First-principles data

In2S3Se3Zr2 [Pm] | HSE | calculated band gap: 0.0 eV
lanthanum zirconate [Fd-3m], under biaxial strain of -2% in the (001) plane | HISS | calculated band gap: 6.4 eV
Ge4SSe3 [Pm], uniaxial strain ε = +2% along [010] | PBE0 | calculated band gap: 2.3 eV [experiment: GeS0.25Se0.75 (alloy, Pnma): band gap 1.27 eV (nanostructure, diffuse reflectance)]
InGa6As6Sb [R3m], at 8 GPa | SOGGA11-X | calculated band gap: 2.5 eV
magnesium telluride [F-43m], under biaxial strain of -0.5% in the (110) plane | MS2 | calculated band gap: 3.1 eV [experiment: unstrained MgTe (zincblende, F-43m): band gap 3.4 eV (direct, low temperature)]
KRbSn2O3 [R-3m] | HSE | calculated band gap: 1.8 eV
HgP2 [R3m] | rSCAN | calculated band gap: 0.6 eV
Al3Te2 [R-3m] | HSE03 | calculated band gap: 0.0 eV
thiourea (CH4N2S) [Pnma], at 4 GPa | r2SCAN+D3(BJ) | calculated band gap: 3.3 eV
Pb2SnSrTe4 [P4/mmm] | HSE12 | calculated band gap: 1.1 eV
Ge3N8Si3 [R3], under biaxial strain of +0.75% in the (0001) plane | HSE | calculated band gap: 4.5 eV
CoFe6 [R-3m] | r²SCAN | calculated band gap: 0.0 eV
CCdHfZr [Amm2] | r²SCAN | calculated band gap: 0.0 eV
Cd4MnPd5 [P4/mmm], without spin polarization | GGA-PBEsol | calculated band gap: 0.0 eV
MgO5V2 [Cmcm] | HSE | calculated band gap: 3.5 eV
BrC5F3OS [P2_1/c] | DD-r2SCANH+SOC | calculated band gap: 6.1 eV
PbSeTeZn [Cc], in the CdZnSeTe lattice | GGA-PBEsol | calculated band gap: 0.4 eV
AgGdOTe [P4/nmm] | HSE | calculated band gap: 2.1 eV
SmIr3B [Pm-3m], -0.75% biaxial strain in the (001) plane | TM | calculated band gap: 0.0 eV
Cu2O3Pb [Cmmm] | HISS | calculated band gap: 0.0 eV
Ir5Ni2Si2Ge2 [P3m1] | r²SCAN | calculated band gap: 0.0 eV
AsC3In5 [P6_3mc] | revTPSS | calculated band gap: 0.0 eV
Ge3H3InO6 [R3m] | B3LYP | calculated band gap: 3.8 eV
Bi2FeO6Ru [P4/mmm], at 5 GPa | HSE | calculated band gap: 0.0 eV
F3PtTl [Pm-3m] | r²SCAN | calculated band gap: 0.0 eV
HfS3Se5Zr3 [Cm], at 8 GPa | r2SCAN+D3(BJ) (remark: doubtful: the gap is so narrow that the bands may be crossed or inverted) | calculated band gap: 0.1 eV
CdSn2O2Br2 [C2/m] | HSE | calculated band gap: 2.8 eV
CuInS3Sr [Cmcm], uniaxial strain ε = -1% along [001] | AK13 | calculated band gap: 1.1 eV
C2N2 [Pbca], +2% biaxial strain in the (001) plane | rev-vdW-DF2 | calculated band gap: 4.4 eV
bcc antimony | LDA (VWN) | calculated band gap: 0.0 eV [experiment: Sb (amorphous): band gap 0.1 eV]
cesium uranyl chloride [C2/m], under biaxial strain of +0.75% in the (001) plane | HSE | calculated band gap: 4.2 eV
C9H7N3 [P-1] | HSE06+D3(BJ) | calculated band gap: 2.7 eV